First-principles data

BaLaZn₂Si₂ (P3̄m1, trigonal) was studied in GGA-PBEsol, where its density of states within about 0.4 eV of the Fermi energy equals 0.543 states/eV per atom. The (112̄0) facet of Na₂ThF₆ (P3̄1m, trigonal) (thickness t = 8.4 Å) was studied in HSE12+SOC, where its IP equals 8.99 eV. Sc₅Ni₄Zn (P4/mmm, tetragonal) was studied in r²SCAN, where its heat of formation equals -0.47 eV per atom. LiNbO3-type zinc metagermanate (R3c, rhombohedral) was studied in HSE, where its calculated band-gap energy equals 3.71 eV. HfTi₂Te₄Se₂ (C2/c, monoclinic) was studied in r2SCAN+D3(BJ), where its crystallographic density Dx equals 6.512 g/cm^3, its mean nearest-neighbour (NN) spacing equals 2.666 Å, its a-axis lattice constant equals 6.521 Å, its b-axis lattice constant equals 11.30 Å, its lattice constant c equals 13.04 Å and its β angle of the conventional unit cell equals 90.37 degrees. Within LDA, the (100) facet of Ca₂RhF₈ (C2/m, monoclinic) (thickness t = 9.0 Å) is found to have a calculated band-gap energy of 0.00 eV. Within AM05, Sc₃RuAg₂ (P4/mmm, tetragonal) is found to have a density of states within about 0.2 eV of the Fermi energy of 0.733 states/eV per atom. Within GGA-PBEsol, GdNbO4 (P2/c) is found to have a max. atomic spin moment ms of 6.872 μ_B. The (010) facet of orthorhombic bismuth orthovanadate (thickness t = 5.9 Å) was studied in HSE, where its γ_surf equals 0.20 J m-2. Within r²SCAN, the (100) facet of Ta₂WTiC₄ (I4̄m2, tetragonal) (thickness t = 8.8 Å) is found to have a workfunction of 3.67 eV. Within r²SCAN, lead at the molybdenum position in Mo₃Ni (Pm3̄n, cubic) (substituted fraction x = 1/24) is found to have a ΔE_sub of 2.08 eV. YIn₃ (C2/m, monoclinic) was studied in r²SCAN, where its density of states within about 0.4 eV of the Fermi energy equals 0.394 states/eV per atom. Within BLYP, the (100) facet of MgSn₂ (C2/m, monoclinic) (thickness t = 9.5 Å) is found to have a density of states within about 0.2 eV of the Fermi energy of 0.476 states/eV per atom. Cobalt at the iron position in a sheet of YFeF₆ (doped with 25% cobalt) was studied in r2SCAN+rVV10, where its IP equals 8.39 eV. An atomically thin sheet of GeSbTe (Pnna, orthorhombic) (1-layer slab) was studied in rVV10, where its electron band mass equals 0.52 m₀. SnGe₇Si₄ (Pm, monoclinic) was studied in HSE, where its calculated largest energy gap near the Fermi level equals 0.654 eV and its calculated gap between the highest occupied and lowest unoccupied levels equals 0.654 eV. Within EAM (force field), the (010) facet of Fe₂Pt₃ (Fdd2, orthorhombic) (thickness t = 9.7 Å) (remark: doubtful: the cells may differ in a second way, such as a distortion that only some of them made, so their differences needn't come from the stated change) is found to have a γ_surf of 2.61 J m-2. The (010) facet of Ag₂SnSe₂Te (Cmc2₁, orthorhombic) (thickness t = 3.8 Å) was studied in r²SCAN, where its IP equals 5.23 eV. WMoS3Te (Cm) was studied in rev-vdW-DF2, where its heat of formation equals -0.76 eV per atom. The (100) facet of Sr₂Cu₂CoO₂S₂ (I4/mmm, tetragonal) (thickness t = 7.6 Å) was studied in r²SCAN, where its net magnetic moment μ equals 0.32 μB/atom. Within PBEsol+DMFT, bismuth at the manganese position in kieserite-type H₂MnSeO₅ (substituted fraction x = 1/4) (remark: not the ground state) is found to have a max. long-lived d moment (PM state) of 4.851 μ_B and a largest unscreened (instantaneous) d-shell local moment of 4.866 μ_B. The (110) surface of TaPd (P4/nmm) (4.6 Å film) was studied in HSE, where its density of states within about 0.2 eV of the Fermi energy equals 0.714 states/eV per atom. Within r²SCAN, PtTe (P4₂/mmc, tetragonal) is found to have a mean atomic volume of 26.6 Å^3/atom. As measured, PtTe (P63/mmc) has a volume of 19.93 Å³/atom (diffraction). A neutral vacant zinc site (site 3 of 5) in BeCd₂Zn₅Te₈ (R3m, rhombohedral) (pure-element reservoirs, 48-atom supercell) was studied in r2SCAN+rVV10, where its E_form equals 2.46 eV.